First-principles data

[r²SCAN+rVV10] 1/4 ML C on Ir(111) (remark: the added element's arrangement is assumed): work function Φ = 5.8 eV
[DFT (r2SCAN)] NbC (space group No. 225), (100) surface plane, optimized 1×1 slab, 15.7 Å thick, cut between layers with spacing d = 2.24 Å, Nb + C termination at both top and bottom: work function Φ = 3.6 eV [measured: NbC (Fm-3m): work function = 4.02 eV (298 K)]
[r²SCAN+rVV10] 1/4 ML Cl on Cu(111) (remark: the added element's arrangement is assumed): work function Φ = 5.3 eV
[RPBE] Ta(110) with one in four surface atoms substituted by Pd (remark: the added element's arrangement is assumed): work function Φ = 4.2 eV
[RPBE//rev-vdW-DF2] IrSi (space group No. 62), (100) surface plane, outer planes as cut: Si/Ir2/Si/Si at depths of 0.0/1.0/2.0/2.8 Å, axes: 5.6 × 3.3 × 6.3 Å (remark: not checked against measurements): work function Φ = 4.8 eV [measured: IrSi (Pnma): work function = 5.08 eV (photoemission in UHV)]
[optB88-vdW//rev-vdW-DF2] PdAl (space group No. 198), (201) surface plane, outer planes as cut: Pd/Al/Al/Al at depths of 0.0/0.2/0.5/0.9 Å (remark: not checked against measurements): work function Φ = 4.3 eV
[r²SCAN+rVV10] fcc Co(100): work function Φ = 4.4 eV
[rev-vdW-DF2] bare WC(0001), ending in W: work function Φ = 5.1 eV
[DFT (r2SCAN)] NiSi (space group No. 62), (001) surface plane, MnP-type structure, axes b < a < c, 16.7 Å slab, cut between atomic planes 0.93 Å apart, with Si outermost on both sides, reconstructed in a cell of 5.11 × 6.69 Å: work function Φ = 4.5 eV [measured: NiSi (Pnma): work function = 4.82 eV]
[DFT (PBEsol)] pseudomorphic tungsten monolayer on ruthenium (0001) (remark: the added element's arrangement is assumed): work function Φ = 5.5 eV
[r²SCAN+rVV10//rev-vdW-DF2] CoSi (space group No. 198), (110) surface plane, outer planes as cut: CoSi/Si/Si/CoSi at depths of 0.0/0.6/1.0/1.6 Å (remark: not checked against measurements): work function Φ = 4.8 eV [measured: CoSi (P213): work function = 4.87 eV (polycrystal)]
[rev-vdW-DF2] Pd2Si (space group No. 189), (10-10) surface plane, outer planes as cut: Si/Pd/Pd2Si/Pd at depths of 0.0/0.4/1.9/3.4 Å (remark: not checked against measurements): work function Φ = 4.8 eV [measured: Pd2Si (P-62m): work function = 5.1 eV (approximate mid-value of reported values)]